Computed values

DFT (PBEsol) predicts that HfTiZrNi4Sb4 (I-4, tetragonal) has a volume of 19.0 Å³ per atom. r2SCAN meta-GGA predicts that SrZn2PbTeSe3 (Pm, monoclinic) has a mean electron effective mass of 0.29 electron masses. EAM (force field) predicts that Co4Ni3Pt3Cu2 (I4/mmm, tetragonal) has a shear modulus (Hill average) of 57.37 GPa, a Young's modulus (Hill average) of 156.2 GPa, a highest zone-centre vibration of the computed cell of 279.8 cm⁻¹, an energy of mixing from Co2Pt3Cu and Co2Ni3Cu in the P4/mmm structure of -38.99 meV/atom, a Poisson's ratio (Hill average) of 0.362 and a longitudinal speed of sound in a polycrystal of 4.473 km/s. vdW-DF2 predicts that Si4Ge3Sn (P3m1) has a volume of 25.1 Å³ per atom. DFT-LDA gives ScRh2Ag (P4/mmm, tetragonal) a density of states within about 0.2 eV of the Fermi level of 1.173 states/eV per atom and a mean Fermi velocity of 3.068 10⁵ m/s. PBEsol+SOC predicts that Sr3FeO (Pm-3m, cubic) has a density of states within about 0.4 eV of the Fermi level of 1.324 states/eV per atom, a largest spin moment on one atom of 2.835 μB and a largest orbital moment on one atom, in size of 0.219 μB. Experimentally, unstrained ZnAl2Se4 (I-4) has a volume of 23.58 Å³/atom (diffraction). PBEsol+U predicts that ZnAl2Se4 (P-42m, tetragonal) (+1.5% uniaxial deformation along [110]) has a volume of 23.6 Å³ per atom. Measurements on ZnSiP2 (I-42d) find a density of 3.35 g/cm³ (298 K, pycnometry) and a = 5.4, c = 10.441 Å (chalcopyrite, 298 K). DFT (PBEsol) gives chalcopyrite ZnSiP2 (I-42d, tetragonal) a density of 3.443 g/cm³, a mean distance to the nearest neighbour of 2.278 Å, a lattice constant a of 5.357 Å, a lattice constant c of 10.45 Å and a mean distance from the Si site to its 4 nearest neighbours of 2.255 Å. DFT (PBEsol) predicts that NaAgIn2S4 (I-4) has a lowest optical phonon at the zone centre (negative if imaginary) of 45.49 cm⁻¹. HSE06+D3 gives CS2 (Cmce, orthorhombic) a theoretical band gap of 4.25 eV. DFT (PBEsol) gives MoCuZn (P4mm, tetragonal) a resistivity times mean free path, ρλ (in the basal plane) of 7.578 10⁻¹⁶ Ω m², a resistivity times mean free path, ρλ (along c) of 15.14 10⁻¹⁶ Ω m², a Poisson's ratio (Hill average) of 0.350, a longitudinal speed of sound in a polycrystal of 5.201 km/s, a transverse speed of sound in a polycrystal of 2.497 km/s and an elastic Debye temperature of 352.3 K. In the lab, Ga2Se3 (F-43m) shows a refractive index of 2.7 (Wemple-DiDomenico fit to the index from reflectance below the gap). In the lab, Ga2Se3 (phase not stated) shows an electronic permittivity of 8.9. r2SCAN meta-GGA gives Ga2Se3 (I41md) a mean electronic relative permittivity of 5.470, a long-wavelength refractive index (mean over directions) of 2.339 and a birefringence (extraordinary less ordinary index) of -0.069. HSE06 hybrid DFT predicts that Au2ZnSiS4 (Pmn21, orthorhombic) (-3.6% equibiaxial strain in (001)) has a theoretical smallest direct gap of 2.384 eV. DFT (PBEsol) gives AlInSbBi (Pmm2, orthorhombic) (-1.6% equibiaxial strain in (010)) an energy relative to the unstrained cell of 4.370 meV/atom and a mean in-plane stress, positive in tension of -1.337 GPa. PET-OMAD-S (machine-learned potential) gives CdGaSbSe (R3m) (-1% biaxial strain in the (0001) plane) a volume of 27.9 Å³ per atom. HSE06 hybrid DFT gives Cd4SSe2Te (Pmm2) a theoretical smallest direct gap of 1.385 eV. r2SCAN meta-GGA gives SrCaBiI (R3m, rhombohedral) a hole mass (harmonic mean over directions) of 0.447 m_e. PBEsol+DMFT predicts that ZrMoIr6 (P4/mmm, tetragonal) has a theoretical band gap of 0.00 eV. BEEF-vdW gives CaSn2 (P21/m) a density of states within about 0.4 eV of the Fermi level of 0.584 states/eV per atom. r2SCAN meta-GGA gives Ni2Te (P63/mmc, hexagonal) a density of states within about 0.2 eV of the Fermi level of 0.753 states/eV per atom. PET-OMAD-S (machine-learned potential) predicts that PtAlSi (F-43m, cubic) has a lowest optical phonon at the zone centre (negative if imaginary) of 237.2 cm⁻¹. HSE06 hybrid DFT predicts that NiSnF6 (R-3, rhombohedral) (-1% uniaxial deformation along [0001]) (remark: without LO-TO splitting) has a highest zone-center phonon frequency of 637 cm⁻¹. PET-MAD-S 1.6 (machine-learned potential) predicts that SrAs3 (C2/m, monoclinic) has a volume of 25.5 Å³ per atom. r2SCAN-L gives Ba4BiAsO8 (Cmmm, orthorhombic) (-0.75% uniaxial deformation along [100]) a volume of 16.7 Å³ per atom. r2SCAN-L gives Mg4Sc3Ag (Im-3m, cubic) a volume of 21.8 Å³ per atom. SevenNet-l3i5 (machine-learned potential) predicts that Zr2CO (P4mm, tetragonal) has a lowest optical phonon at the zone centre (negative if imaginary) of 62.15 cm⁻¹. HSE06+BSE predicts that CaMgO2 (Pmmn, orthorhombic) has a refractive index at 589 nm with excitons of 1.954. TASK gives NaLiLaYTe4 (P2/m, monoclinic) (remark: doubtful) a mean electron effective mass of 0.49 electron masses. PET-OMAD-S (machine-learned potential) gives YLuB2 (P-1) a formation energy of -0.38 eV per atom. vdW-DF3-opt2 predicts that VFe4AlSi2 (R-3m) has a theoretical band gap of 0.30 eV. DFT (PBEsol) gives Y3InO (Pm-3m, cubic) a formation energy of -1.55 eV per atom. r2SCAN meta-GGA gives Ag2ZnSiSe3S (P1) a mean distance from S to its 4 nearest neighbours of 2.393 Å.